Calculated properties

Ti2Si3C5 (I-4m2); r2SCAN+rVV10; calculated lowest direct band-gap energy E_dir: 0.568 eV
AuFeF₆ (R3̄, No. 148), on the lattice of RuAuF6; HSE06 (remark: doubtful); net magnetic moment μ: 0.38 μB per atom
Nb6TaZn (I4/mmm); r2SCAN+SOC; volume per atom: 17.7 Å³/atom
ZnLiH₃ (R3̄c, No. 167); MACE-MPA-0 (machine-learned potential); bulk elastic modulus: 30 GPa
Ca3Pd6SnPb2 (Immm); PBEsol; volume per atom: 19.1 Å³/atom
CdHgSTe (Pmm2); Stillinger-Weber (force field); bulk elastic modulus: 49 GPa
NaHSeO₄ (I4̄, No. 82); r2SCAN; volume per atom: 11.8 Å³/atom; vs experimental value: NaHSeO4 (P21/c): volume = 13.01 Å³/atom (diffraction)
AlScO₃ (Pmc2₁, No. 26), on the lattice of YAlO3; GW (G₀W₀@HSE06); calculated band gap: 6.22 eV
ScLi₂BS₄ (I4̄, No. 82); PBEsol; calculated lowest direct band-gap energy E_dir: 2.605 eV
CuAgS4O10 (P-1), on the lattice of CuAgSe4O10; r2SCAN+D3(BJ); maximum site-projected spin moment: 0.515 μ_B
MgV₄C₂Sb (P6̄m2, No. 187); LDA; mean density of states in a window of roughly ±0.2 eV centred on E_F: 0.781 states/eV per atom
Ga4AlBN6 (R3), at 2 GPa; PBEsol; wavenumber of the lowest-lying optical phonon at the Brillouin zone centre (negative if imaginary): 160.3 cm^-1
Bi4Sb2S3 (P-3m1), +2.25% biaxial strain in the (0001) plane; r2SCAN+D3(BJ); wavenumber of the lowest-lying optical phonon at the Brillouin zone centre (negative if imaginary): -75.19 cm^-1
Ag₃Ga (Pm3̄m, No. 221); HSE06; calculated band gap: 0.00 eV
Ga₄YSr (F4̄3m, No. 216); PBEsol; volume per atom: 20.3 Å³/atom
Zn₃CdO₄ (P4̄m2, No. 115); HSE06; volume per atom: 12.9 Å³/atom
TlAgCs₂Cl₅F (I4mm, No. 107); SevenNet-l3i5+D3(BJ) (machine-learned potential); volume per atom: 28.3 Å³/atom
AcCsTeSe (R3m, No. 160); PBEsol; elastic stiffness c33: 46.97 GPa; elastic stiffness c44: 13.86 GPa; Poisson's ratio (Voigt–Reuss–Hill average): 0.282; polycrystalline longitudinal sound velocity: 2.843 km/s; polycrystalline shear wave velocity: 1.567 km/s; elastic Debye temperature θ_D: 151.0 K
CdPbSe₂ (R3m, No. 160), on the lattice of PbHgSe2; rVV10; wavenumber of the lowest-lying optical phonon at the Brillouin zone centre (negative if imaginary): 21.15 cm^-1
Hf2AlC (R-3m); OFR2; mean density of states in a window of roughly ±0.2 eV centred on E_F: 0.279 states/eV per atom; mean Fermi speed: 5.593 10⁵ m/s
TaTlF₆ (R3̄m, No. 166); r2SCAN; calculated lowest direct band-gap energy E_dir: 5.508 eV
CsCl-type RhMn; LDA (VWN) (remark: not the ground state); mean density of states in a window of roughly ±0.4 eV centred on E_F: 1.219 states/eV per atom; maximum site-projected spin moment: 3.419 μ_B; vs experimental value: RhMn (tetragonal CuAu (L1_0) type, P4/mmm): ordered moment = 2.3 μB (for Mn, 77 K, neutron diffraction)
Al₄PAs₃ (P4̄m2, No. 115), +2% biaxial strain in the (001) plane; r2SCAN; elastic strain energy: 6.653 meV/atom; average in-plane stress (σ_xx + σ_yy)/2 (tensile > 0): 2.352 GPa
NbTl₂FrS₄ (I4̄2m, No. 121), -1.6% uniaxial strain along [110]; PBEsol; static relative permittivity: 15.2
Al₅PBi₂Sb₂ (Imm2, No. 44); LDA; E_f: -0.15 eV/atom
AlCa (P6₃/mmc, No. 194); r2SCAN; volume per atom: 31.8 Å³/atom
Zr2SnPtSe8 (P3m1), +3% biaxial strain in the (0001) plane; rVV10; volume per atom: 26.0 Å³/atom
AlAgZr₂ (Pmmm, No. 47); MS-B86bl; volume per atom: 19.5 Å³/atom
Tl₄SSe (C2/m, No. 12); r2SCAN+rVV10; E_f: -0.42 eV/atom
stannite ZnCu₂GeSe₄; SevenNet-l3i5 (machine-learned potential); E_f: -0.37 eV/atom
Ti₂ScNaO₆ (R3, No. 146); r2SCAN (remark: doubtful); hole effective mass (harmonic mean over directions): 2.680 m0
SnCuLa₃Se₇ (P6₃, No. 173), -4.5% uniaxial strain along [11-20], other dimensions held; PBEsol; wavenumber of the lowest-lying optical phonon at the Brillouin zone centre (negative if imaginary): 34.90 cm^-1